According to SevenNet-l3i5 (machine-learned potential), ZrNbO4 (space group P4/mmm, No. 123) has a volume of 11.1 Å³ per atom.
At the PBE+D3 level, ordered Ga0.5Al0.5Sb (space group P-4m2, No. 115) shows a volume of 29.7 Å³ per atom.
At the PBEsol level, ordered PbGe2.5Si2.5 (space group P3m1, No. 156) (-1.6% biaxial strain in the (0001) plane) shows a volume of 23.6 Å³ per atom.
At the PBEsol level, Fe3AlH (space group Pm-3m, No. 221) (-2.4% uniaxial strain along [110]) shows a volume of 9.5 Å³ per atom.
At the GFN1-xTB (tight binding) level, 3R-MoSSe (remark: doubtful: it relaxed to a cell whose proportions differ from the given one's by over 8%) shows a volume of 18.6 Å³ per atom.
At the PET-OMat-S (machine-learned potential) level, AuBiTe2 (space group P3m1) shows a volume of 37.8 Å³ per atom.
According to MACE-MPA-0 (machine-learned potential), Ti2HgN2 (space group P4mm) (at 10 GPa) has a volume of 15.6 Å³ per atom.
At the LDA level, ordered W0.5Mo0.5O3 (space group P2_1/m, No. 11) (at 4 GPa) shows a volume of 13.3 Å³ per atom.
According to PBE, GeZnO2 (space group Cmmm, No. 65) has a volume of 15.5 Å³ per atom.
At the PBEsol level, MgCdZnO3 (space group Cm) shows a volume of 13.1 Å³ per atom.
According to Stillinger-Weber (force field), ordered HgS0.5Te0.5 (space group P3m1, No. 156) (+2% uniaxial strain along [0001]) has a volume of 29.2 Å³ per atom.
According to PBE, LiYCu4 (space group F-43m, No. 216) has a volume of 15.4 Å³ per atom.
At the SevenNet-l3i5 (machine-learned potential) level, FeCoNi (space group Pmm2) shows a volume of 11.1 Å³ per atom.
At the PET-OMat-S (machine-learned potential) level, TaNbMo3 (space group R3m) (+2.4% uniaxial strain along [1-100]) shows a volume of 16.8 Å³ per atom.
According to MACE-MPA-0 (machine-learned potential), Ga2AlBN4 (space group P3m1, No. 156) (at 6 GPa) has a volume of 9.7 Å³ per atom.
According to PBE, PrZrFeGe4 (space group Cmcm) has a volume of 19.4 Å³ per atom.
According to RPBE, W2MoSi6 (space group C222, No. 21) (+2% biaxial strain in the (001) plane) has a volume of 14.1 Å³ per atom.
At the PET-MAD-S 1.6 (machine-learned potential) level, ordered Ge0.75Si0.25 (space group P-4m2, No. 115) shows a volume of 22.1 Å³ per atom.
At the rev-vdW-DF2 level, ordered Hg0.5Zn0.5Se (space group P-3m1, No. 164) shows a volume of 26.2 Å³ per atom.
At the PBEsol level, ordered HgS0.25Se0.5Te0.25 (space group P3m1, No. 156) shows a volume of 30.0 Å³ per atom.
According to PBE, IrCo3Si4 (space group R3, No. 146) (-2% biaxial strain in the (0001) plane) has a volume of 11.4 Å³ per atom.
At the Tersoff (force field) level, ordered Ge0.1Si0.9 (space group I-4m2, No. 119) shows a volume of 20.3 Å³ per atom.
Experiment gives GeO2 (P42/mnm) at ambient pressure a volume of 9.20 Å³/atom (diffraction). According to SevenNet-l3i5 (machine-learned potential), argutite (GeO2) (at 2.5 GPa) has a volume of 9.6 Å³ per atom.
According to PBEsol, Cu3In5Sn3Sb (space group Amm2, No. 38) (+1.6% uniaxial strain along [010]) has a volume of 23.3 Å³ per atom.